Computed values

Compound & Symmetry & Case & Theory & Remark & Result & measured \\
\hline
Ag5CuSn2 & Pmm2 & - & DFT (PBE) & doubtful: it includes the strain energy of another functional's geometry & formation energy from the elements 0.05 eV per atom & - \\
spinel cobalt rhodite & - & at 6 GPa & DFT (PBE) & - & magnetic moment 0.43 μB per atom & - \\
Nb3WO8 & Cmmm & -2% biaxial strain in the (010) plane & DFT (LDA) & - & calculated band gap 0.00 eV & - \\
Lu2FeGa3 & P63/mmc & - & DFT (PBE) & - & magnetic moment 0.00 μB per atom & - \\
Ga3AlP2As2 & Pmm2 & +2% uniaxial strain along [001] & DFT (PBE) & - & distance from aluminum to the furthest atom in its first coordination sphere 2.468 Å; average lateral strain -0.579 % & - \\
LaAgO2 & R-3m & - & DFT (r2SCAN) & - & density ρ 5.973 g/cm^3; mean distance to the closest neighbouring atom 2.137 Å; cell length a 3.814 Å; cell parameter along the c axis 18.45 Å; average of the 6 shortest interatomic distances from the La site 2.434 Å & - \\
Au2ZnSnO4 & P-3m1 & - & DFT (LDA) & - & near-Fermi-level density of states (DOS, window half-width ≈ 0.2 eV) 0.602 states/eV per atom & - \\
MnIrAl2 & P4/mmm & on the lattice of MnNiAl2 & DFT (PBE) & - & magnetic moment 0.38 μB per atom & - \\
HgGeO3 & R32 & - & PBE+D3 & - & volume 12.3 Å3/atom & - \\
Bi2Sb2Se3Te3 & Cm & at 4.5 GPa & PBE+D3(BJ) & doubtful: the gap is so narrow that the bands may be crossed or inverted & calculated band gap 0.06 eV & - \\
zinc-blende GaP & F-43m & - & DFT (r2SCAN) & - & calculated lowest direct band-gap energy E_dir 2.352 eV & smallest direct gap 2.78 eV (E0 end point of the alloy series) \\
GaAl11 & Amm2 & +1.12% shear strain between [010] and [001] & PET-MAD-S 1.6 (machine-learned potential) & - & strain energy 0.168 meV/atom; τ 0.306 GPa & - \\
Sr2TiSnO6 & P4/mmm & - & MACE-MPA-0 (machine-learned potential) & - & formation energy from the elements -2.81 eV per atom & - \\
PtPdGeSi & Cc & - & DFT (PBEsol) & - & formation energy from the elements -0.60 eV per atom & - \\
Ru2CoPtAl4 & P4/mmm & - & r²SCAN+rVV10 & doubtful: it includes the strain energy of another functional's geometry & formation energy from the elements -0.80 eV per atom & - \\
B11 TiAg & - & - & PW91 & - & volume 17.4 Å3/atom & TiAg (P4/mmm): volume 17.17 Å³/atom (diffraction) \\
Ba2BiTaO6 & Fm-3m & - & DFT (LDA) & - & cell length a 8.496 Å; density ρ 8.237 g/cm^3; mean distance to the closest neighbouring atom 2.205 Å & - \\
NbSiC2 & Pm & - & DFT (r2SCAN) & - & average of the 4 shortest interatomic distances from the Nb site 2.091 Å & - \\
ordered AlP0.25As0.75 & Pmm2 & +2.25% biaxial strain in the (001) plane & DFT (PBEsol) & - & reciprocal of the direction-averaged inverse hole effective mass 0.242 m_0; strain energy 7.438 meV/atom; average in-plane normal stress (+ tensile, − compressive) 2.335 GPa & - \\
Si2CGe & R3m & - & PET-MAD-S 1.6 (machine-learned potential) & - & formation energy from the elements 0.33 eV per atom & - \\
hexagonal barium titanate & P63/mmc & - & HSE06+D3(BJ)-ATM & - & calculated lowest direct band-gap energy E_dir 3.264 eV & BaTiO3 (tetragonal, P4mm): smallest direct gap 3.05 eV (single crystal, 298 K, from k^2 extrapolation, optical absorption edge) \\
Ga5AlAs6 & Cm & - & PET-OMat-S (machine-learned potential) & - & formation energy from the elements -0.35 eV per atom & - \\
Al2O3 (alumina) & R-3 & - & CHGNet 0.3.0 (machine-learned potential) & - & volume 9.2 Å3/atom & Al2O3 (R-3c): volume 8.47 Å³/atom (diffraction) \\
ordered Sb2Se0.5Te2.5 & P1 & +3% biaxial strain in the (100) plane & rev-vdW-DF2 & - & calculated lowest direct band-gap energy E_dir 0.164 eV & - \\